Calculated properties

formula & space group & case & functional & result & experiment \\
\hline
In2 S1 Se1 & - & freestanding sheet, -1% equibiaxial in-plane strain & PBE & min. optical phonon freq. at Γ (imag. as negative) 39.80 cm⁻¹ & - \\
Al2 Co1 Ru1 & P4/mmm, tetragonal & +3% axial strain in the [001] direction & PBEsol & a 2.887 Å; lattice parameter c 5.967 Å; density ρ 7.145 g/cm3; average nearest-neighbor distance ⟨d$_{NN}$⟩ 2.512 Å; shortest Ru–neighbor distance in the first coordination shell 2.562 Å; first-shell Ru bond distance (max.) 2.562 Å & - \\
Er1 Ni2 Si2 & I4/mmm, tetragonal & +1.5% biaxial strain parallel to (100) & PBEsol & density of electronic states g(E) within roughly 0.2 eV on either side of the Fermi level 1.499 states/eV per atom; electron spin polarization in an energy window around E$_F$ -54.01 %; largest on-site spin moment 2.576 Bohr magnetons; avg. in-plane stress (+ = tension) 3.346 GPa & - \\
Co1 Ni3 Si8 & Pm$\bar{3}$m, cubic & -1.5% biaxial strain parallel to (001) & MACE-MPA-0 (machine-learned potential) & strain energy E$_s$ 3.700 meV/atom; avg. in-plane stress (+ = tension) -3.010 GPa & - \\
C2 Hf1 N6 Nb7 & Pmm2, orthorhombic & -3.6% biaxial strain in (100), no Poisson relaxation & r²SCAN & density of electronic states g(E) within roughly 0.4 eV on either side of the Fermi level 0.382 states/eV per atom; strain energy E$_s$ 80.04 meV/atom; avg. in-plane stress (+ = tension) -35.44 GPa & - \\
TaNbVN3 & P3m1 & at 2 GPa & PBEsol & volume 9.7 A^3/atom & - \\
SnSi7 & Pm & +1.5% biaxial strain in the (100) plane & LDA & volume 21.5 A^3/atom & - \\
Fe1 Mn2 Ni1 & P4/mmm, tetragonal & - & WC & magnetization M 1.87 μ_B/atom & - \\
C2 Si1 V1 & P3m1, trigonal & in the unit cell of NbSiC$_2$ & r²SCAN & average nearest-neighbor distance ⟨d$_{NN}$⟩ 1.977 Å; mean V-site bond distance (CN = 4) 2.022 Å & - \\
cubic perovskite barium zirconate & - & -1% axial strain in the [111] direction & rigid-ion Morse (force field) & strain energy E$_s$ 1.001 meV/atom; σ (uniaxial, tension positive) -2.165 GPa & - \\
Au1 Cu1 Sn2 & P$\bar{6}$m2, hexagonal & -1.6% biaxial strain parallel to (0001) & MACE-MPA-0 (machine-learned potential) & volume 21.2 A^3/atom & - \\
HfTiO4 & Cmmm & - & r²SCAN+D3(BJ)-ATM & heat of formation -3.53 eV per atom & HfTiO4 (orthorhombic alpha-PbO2 type, disordered, Pbcn): formation enthalpy = -2034 kJ/mol (powder, 298 K, oxide-melt solution calorimetry with tabulated oxide enthalpies) \\
Co1 Cu1 & P3m1, trigonal & +0.5% biaxial strain parallel to (0001) & PBE & volume 11.6 A^3/atom & - \\
Cu1 I2 Na1 & P4/mmm, tetragonal & - & LDA & volume 25.3 A^3/atom & - \\
tellurium dibromide (TeBr$_2$) & P4$_2$/mnm, tetragonal & - & PBEsol+D3(BJ) & hole effective mass (harmonic mean over directions) 0.853 m_0 & - \\
Al1 In1 O3 & R32, rhombohedral & +1% biaxial strain parallel to (10$\bar{1}$0) & PBEsol & lattice parameter c 13.73 Å; density ρ 5.907 g/cm3; average nearest-neighbor distance ⟨d$_{NN}$⟩ 1.973 Å; shortest In–neighbor distance in the first coordination shell 2.073 Å; first-shell In bond distance (max.) 2.303 Å; ε$_⊥$ (normal to the (10$\bar{1}$0) plane) -0.807 % & - \\